DFT results

We ran r2SCAN on a neutral carbon vacancy (V_{C}) (site 1 of 3) in a sheet of CuB2C8N8 (19 atoms/cell) (remark: doubtful) and found that its computed widest gap near the Fermi level is 1.763 eV.
When a zinc-for-vanadium substitution (Zn_{V}) in scheelite VScO4 (1/4 substitution) is calculated with HSE06, the computed widest gap near the Fermi level is 1.264 eV, the computed gap between filled and empty levels is 0.000 eV, the net spin moment of the cell is 3 μB and the largest spin moment on one atom is 0.690 μB. In experiments on undoped VScO4 (I41/amd), the optical gap is 3.49 eV (77 K, lowest band of the luminescence excitation spectrum).
When SnCr2MnO6 (R3) is calculated with r2SCAN+rVV10, the computed widest gap near the Fermi level is 1.611 eV and the computed gap between filled and empty levels is 1.611 eV.
We ran HSEsol on ordered Sn0.2Ge0.8S0.4Te0.6 (Cm) and found that its computed widest gap near the Fermi level is 0.611 eV and its computed gap between filled and empty levels is 0.611 eV.
When a chlorine-for-sulfur substitution (Cl_{S}) in ordered GeS0.25Se0.75 (P2_1) (1/4 substitution) is calculated with HSE06, the computed widest gap near the Fermi level is 1.337 eV and the computed gap between filled and empty levels is 0.000 eV. As measured, GeS0.25Se0.75 (alloy, Pnma) has a band gap of 1.27 eV (nanostructure, diffuse reflectance).
When a fluorine-for-oxygen substitution (F_{O}) (site 5 of 5) in H2CuSeO5 (P-1) (1/20 substitution) is calculated with DD-r2SCANH (remark: doubtful), the computed widest gap near the Fermi level is 3.202 eV.
We ran DD-RSH-CAM on a hydrogen-for-oxygen substitution (H_{O}) in Mg2GeO4 (Fd-3m) (1/32 substitution) (remark: doubtful) and found that its computed widest gap near the Fermi level is 3.506 eV. Experiment gives Mg2GeO4 (spinel, Fd-3m) an optical gap of 5.1 eV (film, spectroscopic ellipsometry).
When Ga6Al2N5P3 (Pm) is calculated with HSE06, the computed widest gap near the Fermi level is 0.975 eV and the computed gap between filled and empty levels is 0.975 eV.
We ran r2SCAN on an indium-for-copper substitution (In_{Cu}) in 2H-AlCuO2 (1/8 substitution) and found that its computed widest gap near the Fermi level is 0.488 eV and its computed gap between filled and empty levels is 0.025 eV.
When a neutral antimony vacancy (V_{Sb}) in B4P2AsSb (R3m) (72 atoms/cell) is calculated with N12-SX, the computed widest gap near the Fermi level is 0.465 eV, the computed gap between filled and empty levels is 0.465 eV, the net spin moment of the cell is 1 μB and the largest spin moment on one atom is 0.328 μB.
We ran PBEsol0 on Ba2HgO2Br2 (C2/m) and found that its computed widest gap near the Fermi level is 5.682 eV and its computed gap between filled and empty levels is 5.682 eV.
When a phosphorus-for-tellurium substitution (P_{Te}) in CdAg2SiS3Te (Cm) (1/4 substitution) is calculated with HSE06, the computed widest gap near the Fermi level is 1.429 eV and the computed gap between filled and empty levels is 0.000 eV.
We ran HSE06 on V substituting for Cr in Cr2Ag2SbS6 (C2/m) (1 in 6) (remark: doubtful) and found that its computed widest gap near the Fermi level is 0.491 eV.
When a neutral selenium vacancy (V_{Se}) (site 4 of 4) in ordered Hf0.75Zr0.25S0.5Se1.5 (P1) (36 atoms/cell) is calculated with r2SCAN+D3(BJ), the computed widest gap near the Fermi level is 1.153 eV and the computed gap between filled and empty levels is 0.000 eV.
When Al6P2AsSb3 (P3m1) is calculated with optB88-vdW, the computed widest gap near the Fermi level is 0.320 eV and the computed gap between filled and empty levels is 0.320 eV.
We ran HISS on IrRb2CsO4 (I-4m2) (remark: doubtful) and found that its computed widest gap near the Fermi level is 2.379 eV.
We ran HSE06 on a neutral thorium vacancy (V_{Th}) in PbPdTh (F-43m) (24 atoms/cell) and found that its computed widest gap near the Fermi level is 0.427 eV and its computed gap between filled and empty levels is 0.000 eV.
When MgZn7S4Se4 (P1) is calculated with r2SCAN+D3(BJ)-ATM, the computed widest gap near the Fermi level is 2.299 eV and the computed gap between filled and empty levels is 2.299 eV.
When the neutral lithium self-interstitial (Li_{i}) in Li2KAs (R-3m) (52 atoms/cell) is calculated with HSE06, the computed widest gap near the Fermi level is 0.978 eV and the computed gap between filled and empty levels is 0.000 eV.
When Ga3P2As (P63mc) is calculated with HSE06, the computed widest gap near the Fermi level is 1.788 eV and the computed gap between filled and empty levels is 1.788 eV.
When LiF2H (P6_3/mmc) is calculated with r2SCAN+rVV10, the computed widest gap near the Fermi level is 9.083 eV and the computed gap between filled and empty levels is 9.083 eV.
We ran HSE03 on WNa2O4 (I4_1/amd) and found that its computed widest gap near the Fermi level is 6.312 eV and its computed gap between filled and empty levels is 6.312 eV.
When thortveitite-type Sc2Ge2O7 is calculated with MS1, the computed widest gap near the Fermi level is 5.037 eV and the computed gap between filled and empty levels is 5.037 eV.
When Al7GeC4O4 (C2/m) (distant dopant pair) is calculated with r2SCAN, the computed widest gap near the Fermi level is 1.180 eV and the computed gap between filled and empty levels is 1.180 eV.